| formula | space group | system | measured | method | remark | result |
|---|---|---|---|---|---|---|
| Ca6Cd2N | Fm-3m | biaxially strained by +1% in the (111) plane, cell otherwise fixed | - | r2SCAN | - | mean density of states in a window of roughly ±0.2 eV centred on E_F 0.714 states/eV per atom; E_strain 1.404 meV per atom; avg. in-plane stress (+ = tension) 0.774 GPa |
| CrTe2 | Pnnm | (001) in-plane biaxial strain of -1% | - | PBEsol | not the ground state | mean density of states in a window of roughly ±0.2 eV centred on E_F 0.524 states/eV per atom; maximum site-projected spin moment 2.292 μ_B; E_strain 2.414 meV per atom; avg. in-plane stress (+ = tension) -1.604 GPa |
| Zn2Al3 | P-3m1 | using the Au2Al3 cell parameters | - | WC | doubtful | mean density of states in a window of roughly ±0.2 eV centred on E_F 0.439 states/eV per atom |
| Ca3LaSe4 | Cmmm | under uniaxial strain of -0.75% in the [010] direction | - | r2SCAN | - | mean density of states in a window of roughly ±0.2 eV centred on E_F 0.273 states/eV per atom; E_strain 0.636 meV per atom; uniaxial stress (+ tensile, − compressive) -0.970 GPa |
| USn2 | Cmmm | - | ordered moment 1.56 μB (for U, 1.5 K, neutron powder diffraction) | PBEsol | - | mean density of states in a window of roughly ±0.2 eV centred on E_F 2.082 states/eV per atom; DOS spin polarization near E_F 64.48 %; maximum site-projected spin moment 2.080 μ_B |
| MoNi5Al4 | P4/mmm | (001) in-plane biaxial strain of +0.5% | - | r2SCAN | - | mean density of states in a window of roughly ±0.2 eV centred on E_F 0.600 states/eV per atom; E_strain 0.225 meV per atom; avg. in-plane stress (+ = tension) 0.818 GPa |
| In7Bi2 | P-31m | - | - | SCAN | doubtful | mean density of states in a window of roughly ±0.2 eV centred on E_F 0.471 states/eV per atom |
| Sr3Al2SnGe | Imm2 | - | - | BEEF-vdW | - | mean density of states in a window of roughly ±0.2 eV centred on E_F 0.291 states/eV per atom |